[GLLB-SC] zinc(II) sulfide (space group P63mc, No. 186), uniaxially strained by -1.2% along [11-20]: calculated energy band gap = 3.6 eV; vs measured: unstrained ZnS (cubic, F-43m): band gap = 3.67 eV (298 K)
[r²SCAN] La3LuBiSb3 (space group Amm2, No. 38), (001) in-plane biaxial strain of +1.5%, no out-of-plane cell relaxation: calculated energy band gap = 0.0 eV
[HSE] ZnTl3AsSe4 (space group P1), on the lattice of ZnIn3AsSe4: calculated energy band gap = 0.7 eV
[HSE] CdZrO3 (space group Pnma), at 10 GPa: calculated energy band gap = 4.4 eV
[r2SCAN+SOC] VSiO2 (space group R-3m): calculated energy band gap = 0.0 eV
[HSE] AuCuO2 (space group R-3m, No. 166): calculated energy band gap = 0.0 eV
[mBEEF] 3R-silver indium oxide, sheared by +3.6% between the [11-20] and [0001] axes: calculated energy band gap = 0.7 eV; vs measured: unstrained AgInO2 (3-layer polytype, R-3m): band gap = 2.1 eV (powder, diffuse reflectance)
[HSE06+D3(BJ)] C12H8N2Te4 (space group P-1, No. 2), (001)-plane biaxial strain: +1%: calculated energy band gap = 0.0 eV
[optB86b-vdW] Ge3Si6C (space group Imm2, No. 44) (remark: doubtful: the gap is so narrow that the bands may be crossed or inverted): calculated energy band gap = 0.0 eV
[LAK] Rh3Zn2Sb (space group P-3m1, No. 164), uniaxial strain ∥ [11-20]: -2.4%, transverse dimensions constant: calculated energy band gap = 0.0 eV
[r²SCAN] Ta3W13 (space group Amm2), -2% uniaxial strain along [010]: calculated energy band gap = 0.0 eV
[BEEF-vdW] tetragonal InTe (space group I4/mcm), -1.6% biaxial strain in the (100) plane: calculated energy band gap = 0.2 eV; vs measured: unstrained InTe (tetragonal TlSe-type, I4/mcm): band gap = 0.4 eV (77 K, scanning tunnelling spectroscopy)
[r2SCANh] Cu2CdTiSe4 (space group Amm2, No. 38): calculated energy band gap = 0.6 eV
[HSE] La2GaTe (space group P4/mmm, No. 123): calculated energy band gap = 0.0 eV
[HSE] Ag2HgSiSe3Te (space group Cm, No. 8) (remark: doubtful): calculated energy band gap = 0.8 eV
[r2SCAN+D3(BJ)] Li2Ba2SbBi (space group P-6m2, No. 187): calculated energy band gap = 1.0 eV